Computed values

Sc2Pd3Pt (R-3m)
functional: SevenNet-l3i5 (machine-learned potential)
lowest zone-center optical phonon frequency (negative if imaginary): -65.92 cm⁻¹

KVCl6 (R-3)
functional: BEEF-vdW
remark: doubtful
electron effective mass m*: 3.49 m0

Ba2MgIn3 (Cm)
functional: r2SCAN
density of states within about 0.2 eV of the Fermi energy: 0.484 states/eV per atom
isotropically averaged Drude plasma energy: 2.612 eV
(ρλ)_avg over directions: 32.71 10⁻¹⁶ Ω m²

CdI2-type VI2 (P-3m1), +1.5% uniaxial strain along [1-100]
functional: r²SCAN+rVV10
atomic volume: 32.4 Å3/atom

Sc3In2GaN6 (P3m1), +2.25% shear strain between [1-100] and [0001]
functional: r2SCAN
lowest zone-center optical phonon frequency (negative if imaginary): 57.41 cm⁻¹
average electronic part of the relative permittivity: 6.262
long-wavelength index of refraction (isotropic average): 2.502

PbSiCSn (R3m)
functional: r2SCAN
remark: without LO-TO splitting
highest optical phonon frequency at Γ: 811 cm⁻¹

α-GeTe
functional: r2SCAN
atomic volume: 28.0 Å3/atom
expt.: GeTe (Fm-3m): volume = 27.27 Å³/atom (diffraction)

CsH2As (Amm2)
functional: r²SCAN+D3(BJ)
average electronic part of the relative permittivity: 3.840
long-wavelength index of refraction (isotropic average): 1.960